| formula | space group | system | measured | method | result |
|---|---|---|---|---|---|
| La2EuS2F4 | I4/mmm | - | - | r2SCAN | mean atomic volume 18 Å³/atom |
| Mg3Hf2Ta2S8 (magnesium hafnium tantalum sulfide) | P1 | - | - | r2SCAN | total magnetic moment per atom 0.0 Bohr magnetons per atom |
| HfTa3C4 | Pm-3m | - | - | r2SCAN | bulk modulus K 316 GPa |
| TlLuSe2 | R-3m | - | - | HSE06 | calculated band-gap energy 1.5 eV |
| BaHgGeTe4 | I-4 | - | - | r²SCAN+rVV10 | density 6.06 g/cm^3; atomisation energy per atom 3.11 eV/atom |
| LaUO4 | C2/c | - | - | PBE | mean atomic volume 15 Å³/atom |
| LiBO2 (lithium metaborate) | P2_1/c | - | optical gap = 7.56 eV (vacuum-UV transmission cutoff) | HSE06 | calculated band-gap energy 7.4 eV |
| V3CrSiB4 | Pmmn | - | - | PBE | density 5.51 g/cm^3; formation energy with respect to competing phases 50 meV per atom; atomisation energy per atom 6.21 eV/atom; density of states at the Fermi level 0.32 per eV per atom |
| SbAsTe2I2 | Cm | - | - | r²SCAN+rVV10 | formation energy -0.2 eV/atom |
| TlCuMn2Te4 | Imma | - | - | r²SCAN+rVV10 | mean atomic volume 27 Å³/atom |
| U2VN4 (uranium vanadium nitride) | I4/mmm | non-spin-polarized | - | r2SCAN | bulk modulus K 244 GPa |
| NaLa3V4O12 (sodium lanthanum vanadium oxide) | P1 | - | - | r²SCAN+U | density 5.97 g/cm^3; formation energy with respect to competing phases 3 meV per atom |
| Sr3I4 | P63/mmc | - | - | r²SCAN+rVV10 | calculated band-gap energy 0.2 eV |
| Zn(NO3)2 (zinc(II) nitrate) | R-3 | - | - | r²SCAN+rVV10 | bulk modulus K 32 GPa |
| KCaLaF6 (potassium calcium lanthanum fluoride) | P-6 | - | - | HSE06 | calculated smallest direct gap 9.40 eV |
| BaCo2O4 (barium cobalt oxide) | Ama2 | - | - | r²SCAN+U | mean atomic volume 15 Å³/atom |
| BeCrO4 (beryllium chromate) | I-4 | - | - | r2SCAN | formation energy -2.1 eV/atom |
| NbReB (niobium rhenium boride) | Pmma | - | - | r2SCAN | total magnetic moment per atom 0.0 Bohr magnetons per atom |
| Cs2GdGaSe4 | Fddd | - | - | r²SCAN+rVV10 | density 3.10 g/cm^3; formation energy with respect to competing phases 256 meV per atom; atomisation energy per atom 3.79 eV/atom |
| BaTcSi (barium technetium silicide) | P4/nmm | - | - | PBE | formation energy -0.3 eV/atom |
| RbMnCrSe2 (rubidium manganese chromium selenide) | Cccm | - | - | r2SCAN | maximum local magnetic moment 4.02 μB; magnetisation μ_0M 0.00 T |
| ScCoSi2 (scandium cobalt silicide) | R-3m | - | - | r2SCAN | mean atomic volume 15 Å³/atom |
| BaZrF6 (barium hexafluorozirconate) | Cmme | - | - | r2SCAN | calculated smallest direct gap 7.24 eV |
| Pb2CuTeO6 | I4/m | - | - | r²SCAN+rVV10 | maximum local magnetic moment 0.67 μB; magnetisation μ_0M 0.00 T; lowest energy among non-FM spin configurations, referenced to FM -4 meV per magnetic atom |